Calculated properties

With MACE-MPA-0 (machine-learned potential), we obtain for trigonal Al5BP6 in P3m1 an atomic volume of 19.4 A^3/atom. With PBE+SOC, we obtain for CsCl-type AlRu a density of electronic states g(E) within roughly 0.2 eV on either side of the Fermi level of 0.765 states/eV per atom and a mean Fermi velocity ⟨v_F⟩ of 5.604 10⁵ m/s. With HSE06@PBE, we obtain for monoclinic Cd4S2SeTe in Cm (ε_biax = -2% in the (001) plane) a calculated band gap of 1.10 eV. With GGA-PBEsol, we obtain for a sheet of GeMoO3 a WF of 4.85 eV. With GGA-PBE, we obtain for cubic FHY in F-43m (under 8 GPa pressure) a lowest zone-center optical phonon frequency (negative if imaginary) of 332.1 cm^-1. With LDA, we obtain for orthorhombic AuBiH4 in Cmmm (under 6 GPa pressure) an atomic volume of 11.1 A^3/atom. With GGA-PBEsol, we obtain for rhombohedral BaBrNSr in R3m (under uniaxial strain of +1.2% in the [0001] direction) a calculated E_g^dir of 1.544 eV. With GGA-PBE, we obtain for monoclinic Ge3N8Si3 in C2 (ε_biax = +2.4% in the (010) plane) a strain-induced change in total energy of 11.77 meV per atom and a half-trace of the in-plane stress tensor (compression negative) of 7.484 GPa. Calculations on hexagonal MoO4W in P-6m2 with GGA-PBE yield a calculated E_g^dir of 1.297 eV. Calculations on fcc Ir in Fm-3m with r²SCAN yield an atomic volume of 14.3 A^3/atom. Measurements on it find a volume of 14.15 Å³/atom (diffraction). Calculations on berlinite AlO4P (+3.6% shear deformation between [1-100] and [11-20]) with GGA-PBE yield a strain-induced change in total energy of 1.786 meV per atom and a shear component of the stress tensor of 1.134 GPa. With PBE+D3(BJ), we obtain for α-SnO in P4/nmm (+2.4% biaxial strain in the (001) plane) a lowest zone-center optical phonon frequency (negative if imaginary) of 105.8 cm^-1. Calculations on trigonal AuGaS2 in P-3m1 with r²SCAN yield a density of electronic states g(E) within roughly 0.2 eV on either side of the Fermi level of 0.236 states/eV per atom and a mean Fermi velocity ⟨v_F⟩ of 3.490 10⁵ m/s. Calculations on scheelite-type KO4Tc (under 12 GPa pressure) with r²SCAN yield a calculated E_g^dir of 3.442 eV. With GGA-PBE, we obtain for a sheet of GePbS2Se2 (in-plane ε_xx = ε_yy = +1.6%) a WF of 6.00 eV. With PBEsol+D3(BJ), we obtain for body-centered cubic Na an elastic stiffness coefficient c44 of 7.64 GPa and a polycrystalline Poisson's ratio ν (Hill average) of 0.342. In experiments on it, the C44 is 4.2 GPa (300 K) and the Poisson's ratio is 0.32 (bcc, polycrystal, derived from measured elastic moduli).